First-principles data

PBEsol run on R-phase FeBiO3, under 2.5 GPa pressure finished: largest atomic spin magnetic moment = 3.884 Bohr magnetons [lab value: FeBiO3 (R3c): ordered moment = 3.9 μB (for Fe, give or take 0.2, including the spin that spreads onto neighbouring oxygen, at 5 K, by inelastic neutron scattering, on a single crystal)]
PBE+D3(BJ) run on Zn2SbI (No. 156) finished: lowest zone-centre optic mode frequency (negative when imaginary) = 17.80 cm-1
PBE run on TiZrSe4 (No. 166) finished: density of states within about 0.2 eV of the Fermi energy = 0.517 states/eV per atom
r2SCAN run on Bi2AlGa (No. 115) finished: average volume per atom = 32.2 Å^3/atom
GFN1-xTB (tight binding) run on CSi3 (No. 115) finished: lowest zone-centre optic mode frequency (negative when imaginary) = 181.0 cm-1
PBE+D3(BJ) run on Al2AsSb (No. 160), (0001) plane strained biaxially by +1.5% finished: average volume per atom = 26.6 Å^3/atom
PBE run on TiSnS4, sheet (remark: doubtful) finished: work function Φ = 6.29 eV
PET-MAD-S 1.6 (machine-learned potential) run on Ru2TaTi (No. 123) finished: bulk elastic modulus = 162 GPa
LDA run on HfTi3Si8 (C222), +2% biaxial strain in the (001) plane finished: density of states within about 0.4 eV of the Fermi energy = 0.366 states/eV per atom
PBE run on SnZnCu2S4 (No. 31) (remark: doubtful: the gap is so narrow that the bands may be crossed or inverted) finished: calculated smallest valence-to-conduction band gap at the same k-point = 0.028 eV
PBEsol run on Heusler InCu2Lu finished: density of states within about 0.2 eV of the Fermi energy = 0.329 states/eV per atom, ⟨vF⟩ = 7.257 10⁵ m/s
PET-OMat-S+D3(BJ) (machine-learned potential) run on w-BN (P63mc) finished: average volume per atom = 5.9 Å^3/atom [lab value: BN (F-43m): volume = 5.91 Å³/atom (diffraction)]
SevenNet-l3i5 (machine-learned potential) run on Ru3PdGe2Si2 (No. 6) finished: heat of formation = -0.46 eV atom⁻¹
HSE06@PBE run on Hf4P2Se3OCl2, 2D sheet (remark: doubtful) finished: ionization potential = 5.46 eV
PBEsol run on Cu3Fe (No. 123), (001) plane strained biaxially by +2.4% finished: net spin moment = 0.00 μB per atom
SevenNet-l3i5 (machine-learned potential) run on hexagonal Nb5Si3 finished: average volume per atom = 16.5 Å^3/atom [lab value: Nb5Si3 (I4/mcm): volume = 15.91 Å³/atom (diffraction)]
PBEsol run on TaWC2 (P4/mmm) finished: volumetric mass density = 15.22 g/cm3, average nearest-neighbour interatomic distance = 2.194 angstrom, lattice parameter along the a axis = 3.103 angstrom, c-axis lattice parameter = 4.407 angstrom, mean distance between the tungsten site and the 6 closest atoms = 2.197 angstrom
MS2 run on cubic perovskite CoSrO3, moments aligned ferromagnetically finished: heat of formation = -1.91 eV atom⁻¹
MACE-MPA-0 (machine-learned potential) run on Th2SbO2I (No. 99), lattice fixed to that of Th2AsO2I finished: modulus of rigidity (Hill average) = 62.67 GPa, VRH-averaged elastic modulus E = 160.0 GPa, elastic constant C11 = 170.0 GPa, elastic constant C12 = 92.28 GPa, elastic constant C13 = 92.49 GPa, elastic constant C33 = 180.7 GPa
WC run on Al5Ta (No. 164) finished: density of states within about 0.4 eV of the Fermi energy = 0.465 states/eV per atom
PBEsol run on ScKSiO4 (No. 173) finished: average volume per atom = 16.8 Å^3/atom
PBE+U run on Mn2Sr3O5F2 (No. 139) finished: lattice parameter along the a axis = 3.843 angstrom, c-axis lattice parameter = 22.47 angstrom
PBEsol run on SnSi4Ge5 (No. 160) finished: heat of formation = 0.05 eV atom⁻¹
PBE run on Cu2Co (No. 139) finished: density of states within about 0.2 eV of the Fermi energy = 0.773 states/eV per atom, ⟨vF⟩ = 3.722 10⁵ m/s, near-EF spin polarization = -61.27 %, largest atomic spin magnetic moment = 1.603 Bohr magnetons
PBE run on YNi4Al (P-6m2), +1% biaxial strain in the (10-10) plane finished: c-axis lattice parameter = 3.904 angstrom, volumetric mass density = 6.708 g/cm3, average nearest-neighbour interatomic distance = 2.505 angstrom, shortest Al nearest-neighbour distance = 2.437 angstrom, maximum distance from Al to its first-shell neighbors = 2.458 angstrom, out-of-plane strain normal to (10-10) = -0.857 %
PBE run on TiTaNb2Co4 (Amm2) finished: density of states within about 0.2 eV of the Fermi energy = 0.917 states/eV per atom
PBEsol run on Nb2CaBaO6 (No. 123) finished: lattice parameter along the a axis = 4.027 angstrom, c-axis lattice parameter = 8.044 angstrom, volumetric mass density = 5.845 g/cm3, average nearest-neighbour interatomic distance = 2.165 angstrom, shortest Ca nearest-neighbour distance = 2.789 angstrom, maximum distance from Ca to its first-shell neighbors = 2.848 angstrom
PBE+U run on MnSbO3F (P21/c) finished: lattice parameter along the a axis = 4.789 angstrom, cell parameter along the b axis = 4.818 angstrom, c-axis lattice parameter = 13.66 angstrom, conventional unit-cell parameter β = 94.60 °
PBEsol run on InAlAs2 (F-43m), on the lattice of InAlP2 finished: hole eff. mass (directional harmonic avg.) = 0.196 m_e
PBE run on SnCdMg4O6 (No. 164) finished: hole eff. mass (directional harmonic avg.) = 2.179 m_e
PBEsol run on HfSnGe2O8 (I-4), -0.8% uniaxial strain along [001] finished: mean lateral strain ε_lat = 0.187 %
PBE+U run on V2ZnSr6O12 (No. 12) finished: net spin moment = 0.00 μB per atom